Co15Fe2Zr2 (space group R-3m) / r²SCAN / net magnetic moment: 1.5 μB/atom
MgRh6SiAs3 (space group P-6m2), interstitial H / r²SCAN / binding energy of one added H atom: -0.52 eV / volume that one added H atom takes up: 2.7 Å³ / change of the cell's net moment with one H atom added: 0.00 μB
AlTlTe2 (space group I4/mcm) / r²SCAN / density: 6.31 g/cm³ / energy above competing phases: -80 meV/atom / cohesive energy: 3.12 eV/atom
In2Ni2La (space group C2/m) / GGA-PBEsol / net magnetic moment: 0.0 μB/atom
In4Bi2S9 (space group P2_1/m), (101) slab / DD-RSH-CAM, as a correction to r2SCAN+rVV10 / ionisation energy by DD-RSH-CAM: 5.70 eV / electron affinity by DD-RSH-CAM: 3.04 eV
Al6Co5 (space group Immm), (123) slab, no spin / GGA-PBEsol / surface energy: 2.2 J/m2
DyTh2 (space group P-3m1) / r²SCAN / shear modulus: 34 GPa / Young's modulus: 82 GPa
Cu2YSi2 (space group I4/mmm) / r²SCAN / formation energy: -0.6 eV/atom
SnBe2SiP4 (space group I-4), (102) slab / r²SCAN / surface energy: 1.1 J/m2
chalcopyrite InCuS2 / HSE / calculated least direct gap: 1.22 eV; vs measured: band gap = 1.5 eV (optical absorption and thermoreflectance)
Rh3HfGe2 (space group P6_3/mmc), (11-20) slab / r²SCAN / work function: 4.7 eV
ω-WB2, (10-12) slab / the study of adsorption in HSE06 (starting from r2SCAN's structures) / adsorption energy of O by HSE06: -1.448 eV
PbAgSbTe3 (space group P3m1) / r2SCANh / net magnetic moment: 0.0 μB/atom
SnBeAg2S4 (space group I-42m) / the study of doping limits (r2SCAN+rVV10, against HSE06's band edges) / n-type doping limit below the conduction-band bottom: 0.14 eV / p-type doping limit above the valence-band top: -0.03 eV
Rh3NiCe2 (space group R-3m), (20-25) slab / r²SCAN / work function: 3.1 eV
smithsonite (ZnCO3) / r²SCAN / bulk modulus: 136 GPa; vs measured: bulk modulus = 124 GPa (compression equation of state)
AgIn7Te4Se16 (space group I-4) / r2SCAN+rVV10 / formation energy: -0.4 eV/atom
TaAlO4 (space group C2/m), C(i) center / r²SCAN (remark: with one O atom pushed out of its site) / binding energy of one added C atom: -4.76 eV / volume that one added C atom takes up: 7.0 Å³
In3Pd2Hf3 (space group P-62m) / r²SCAN / calculated band gap: 0.0 eV
L12 Al3Sc (space group Pm-3m) / MS2 / formation energy: -0.5 eV/atom; vs measured: formation enthalpy = -174 kJ/mol (L12 ordered cubic, 300 K)
NiIrSi (space group F-43m), (111) surface / the study of adsorption in HSE06+D4 (starting from r2SCAN's structures) / adsorption energy of CO by HSE06+D4: -2.04 eV
CuRh3La2 (space group R-3m), (10-11) slab / r²SCAN / surface energy: 1.3 J/m2
Ba3Mn2O8 (space group R-3m) / r2SCAN+rVV10 / density: 5.43 g/cm³ / energy above competing phases: -45 meV/atom / cohesive energy: 5.42 eV/atom; vs measured: density = 5.25 g/cm³
GaZr3C2 (space group P6_3/mmc) / r²SCAN / bulk modulus: 155 GPa
BaSr(O2)2 (space group C2/m), (100) surface / r²SCAN / ionization energy: 4.8 eV
Mg6Ir (space group Cmcm) / GGA-PBEsol / shear modulus: 27 GPa / Young's modulus: 71 GPa
SbAsTe3 (space group Cmc2_1) / HSE / calculated least direct gap: 0.46 eV / calculated band gap with spin-orbit coupling: 0.23 eV
CoHfSi (space group Pnma) / r²SCAN / net magnetic moment: 0.3 μB/atom
LiMg5Ga3 (space group P63/mcm) / r²SCAN / density: 3.24 g/cm³ / energy above competing phases: 52 meV/atom / cohesive energy: 2.22 eV/atom / states at Fermi level: 0.31 per eV per atom
orthorhombic TiY2O5 / r²SCAN / energy of the cheapest swap of two unlike atoms: 2.92 eV
Bi2InTe4 (space group R-3m) / vdW-DF-cx / mean surface energy of the equilibrium shape: 0.35 J/m² / share of the equilibrium shape on its main form of face: 37 % / flatness of the equilibrium shape: 1.95 / elongation of the equilibrium shape: 1 / sphericity of the equilibrium shape: 0.87 / formation energy of a 5 nm particle: -0.122 eV per atom
NdCsTe2 (space group R-3m) / the study of doping limits (r2SCAN+rVV10, against HSE06's band edges) / n-type doping limit below the conduction-band bottom: -0.91 eV / p-type doping limit above the valence-band top: -0.44 eV / lower doping limit: -0.91 eV